DFT results

Formula & Space group & System & expt. & Method & Remark & Result \\
\hline
CeZn5 & P6/mmm & +1.2% biaxial strain in the (11-20) plane & - & RPBE+D3 & - & largest spin moment on one atom 0.697 μB \\
GdLaBr$_{6}$ & - & 2D sheet, on the lattice of GdYBr6 & - & r²SCAN & - & largest spin moment on one atom 6.765 μB \\
Cs2TlCoF6 & C2/m & - & - & r²SCAN & - & largest spin moment on one atom 3.220 μB \\
Bi$_{2}$FeAlO$_{6}$ & C2/m, #12 & - & - & WC & doubtful & largest spin moment on one atom 2.084 μB \\
Gd$_{2}$SiWO$_{8}$ & I$\bar{4}$, #82 & at 4 GPa & - & GGA-PBEsol & - & largest spin moment on one atom 6.786 μB \\
Ni$_{2}$Al$_{2}$Si & P6$_{3}$/mmc, #194 & - & - & GGA-PBE & - & largest spin moment on one atom 0.000 μB \\
Cs$_{4}$MnSn$_{2}$O$_{7}$ & P$\bar{1}$, #2 & - & - & r²SCAN & - & largest spin moment on one atom 4.470 μB \\
manganese metagermanate ilmenite & - & -1.2% uniaxial strain along [0001] & unstrained MnGeO3 (R-3): ordered moment = 4.6 μB (for Mn, 4.2 K, time-of-flight neutron powder diffraction) & GGA-PBEsol & doubtful: differences from other cells or methods may come from unequal k-meshes, smearings or other settings & largest spin moment on one atom 3.950 μB \\
Ca2TiMnO6 & P4/mmm & - & - & DFT-LDA & not the ground state & largest spin moment on one atom 2.500 μB \\
chromium thiobromide & Pmmn, #59 & - & ordered moment = 3.09 μB (for Cr, at 1.8 K, by neutron diffraction, on a powder) & WC & - & largest spin moment on one atom 2.701 μB \\
VMoSTe$_{3}$ & P3m1, #156 & - & - & rVV10 & - & largest spin moment on one atom 0.901 μB \\
La$_{4}$CoZnO$_{8}$ & Cmmm, #65 & - & - & PBE+U & - & largest spin moment on one atom 2.620 μB \\
EuGa2S2Se2 & Pm & -1.5% biaxial strain in the (001) plane & - & GGA-PBE & - & largest spin moment on one atom 6.625 μB; energy relative to the unstrained cell 2.427 meV/atom; mean in-plane stress, positive in tension -0.950 GPa \\
Ba$_{3}$Cr$_{2}$TeO$_{9}$ & P6$_{3}$mc, #186 & - & - & r²SCAN & - & largest spin moment on one atom 2.770 μB \\
Sr3Cr2MnO9 & P63/mmc & - & - & r²SCAN & - & largest spin moment on one atom 2.640 μB \\
Na$_{2}$NiAlF$_{7}$ weberite & - & +2.4% shear strain between [100] and [001] & unstrained Na2NiAlF7 (phase not stated): ordered moment = 1.1 μB (for Ni, 4.2 K, neutron diffraction) & GGA-PBEsol & - & largest spin moment on one atom 1.648 μB; energy relative to the unstrained cell 0.676 meV/atom; shear stress 0.739 GPa \\
YBi$_{3}$Cr$_{4}$O$_{14}$ & R$\bar{3}$m, #166 & - & - & r²SCAN & - & largest spin moment on one atom 2.420 μB \\
Hf3VO8 & P-4m2 & - & - & r²SCAN & - & largest spin moment on one atom 0.933 μB \\
NaCoAsO$_{4}$ & R$\bar{3}$, #148 & - & - & PBE+U & - & largest spin moment on one atom 2.730 μB \\
Ni$_{6}$CuO$_{8}$ & Fm$\bar{3}$m, #225 & - & - & r²SCAN & - & largest spin moment on one atom 1.610 μB \\
chromous fluoride & P2$_{1}$/c, #14 & +1.2% biaxial strain in the (100) plane & unstrained CrF2 (distorted rutile, P21/c): ordered moment = 4 μB (for Cr) & PBEsol+U & - & largest spin moment on one atom 3.119 μB \\
BaSrMn2O6 & P-6m2 & spins alternating (0001) planes & - & LDA+U & - & largest spin moment on one atom 2.886 μB \\
orthorhombic lithium copper vanadate & - & -1.5% biaxial strain in the (010) plane & unstrained LiCuVO4 (orthorhombically distorted inverse spinel, Imma): ordered moment = 0.31 μB (single crystal, for Cu, elastic neutron diffraction) & DFT-LDA & doubtful: the cell isn't fully relaxed & largest spin moment on one atom 0.000 μB; energy relative to the unstrained cell 1.954 meV/atom; mean in-plane stress, positive in tension -2.809 GPa \\
manganese monotelluride & P6$_{3}$/mmc, #194 & +3% biaxial strain in the (11-20) plane & MnTe (P63/mmc): ordered moment = 4.62 μB (for Mn, at 2 K, by neutron diffraction, on a single crystal) & HSE & - & largest spin moment on one atom 4.339 μB \\